Calculated properties

With PET-OMat-S (machine-learned potential), we obtain for Ta2Si3C4Ge (space group I-4m2) (-4.5% biaxial strain in the (110) plane, other dimensions held) a lowest zone-center optical phonon frequency (negative if imaginary) of 37.84 cm^-1.
With PBEsol, we obtain for LiTlSSe (space group I2_12_12_1) (remark: doubtful) an orientationally averaged electronic relative permittivity ε_r,∞ of 7.495 and a long-wavelength refractive index n_∞ averaged over polarisation directions of 2.738.
Calculations on La6Pb3O2 (space group I4/mmm) with r²SCAN yield a mean atomic volume of 29.7 A^3/atom.
Calculations on InGa3As2Sb2 (space group R3m) (+3% biaxial strain in the (11-20) plane, other dimensions held) with PET-OMat-S (machine-learned potential) yield a strain energy of 16.63 meV atom⁻¹ and a ⟨σ_∥⟩ (tension positive) of 2.923 GPa.
With PBEsol, we obtain for Ta2Mn (space group I4/mcm) a mean atomic volume of 15.5 A^3/atom.
With LDA, we obtain for ordered InSe2.5S0.5 (space group P1) a mean atomic volume of 25.8 A^3/atom.
Calculations on Mg2ScAl3O8 (space group R-3m) with LDA (remark: doubtful: it includes the strain energy of another functional's geometry) yield a heat of formation of -3.47 eV/atom.
Calculations on HfZrSnS6 (space group Cm) with r2SCAN+D3(BJ) yield a ρ_calc of 4.685 g cm⁻³, an avg. NN distance r_NN of 2.529 Å, an a of 19.11 Å, a unit-cell edge length b of 3.646 Å, a lattice parameter c of 5.908 Å and a β (conventional cell) of 90.74 °.
With PBEsol, we obtain for AgAlSnS4 (space group I-4) a lowest zone-center optical phonon frequency (negative if imaginary) of 58.06 cm^-1, an orientationally averaged electronic relative permittivity ε_r,∞ of 6.829, a mean phonon thermal conductivity κ_ph at a temperature of 300 K of 2.763 W m-1 K-1, a 300 K lattice thermal conductivity (LTC) transverse to the c axis of 2.711 W m-1 K-1, a c-axis component of the lattice thermal conductivity tensor at 300 K of 2.867 W m-1 K-1 and an average κ_L at 300 K (isotopically pure) of 2.786 W m-1 K-1.
Calculations on wurtzite BeS (space group P63mc) (+1.5% biaxial strain in the (11-20) plane) with TASK yield a calculated minimum direct energy gap of 6.482 eV.
Calculations on BeHg3Te3S (space group R3m) with HSE06 yield a directionally averaged hole effective mass (harmonic mean) of 0.192 m0 and a BeHg3Te4–BeHg3S4 mixing energy (P-43m endmembers as reference) of 23.91 meV atom⁻¹.
Calculations on TiRuCN (space group I-4m2) with HSE03 yield a density of states within about 0.2 eV of the Fermi energy of 0.435 states/eV per atom.
With SevenNet-l3i5 (machine-learned potential), we obtain for Rh2CuAl (space group P4/mmm) a heat of formation of -0.56 eV/atom.
With PBE0+SOC, we obtain for NbIrPb (space group F-43m) a lowest zone-center optical phonon frequency (negative if imaginary) of 162.3 cm^-1.
Calculations on Pb3Zn3Se5Te (space group P3m1) with AM05 yield a calculated E_g of 0.59 eV.
Experimentally, Ca3GeO (Pm-3m) has a volume of 21.14 Å³/atom (diffraction). With PET-MAD-S 1.6 (machine-learned potential), we obtain for Ca3GeO (space group Imma) a mean atomic volume of 20.8 A^3/atom.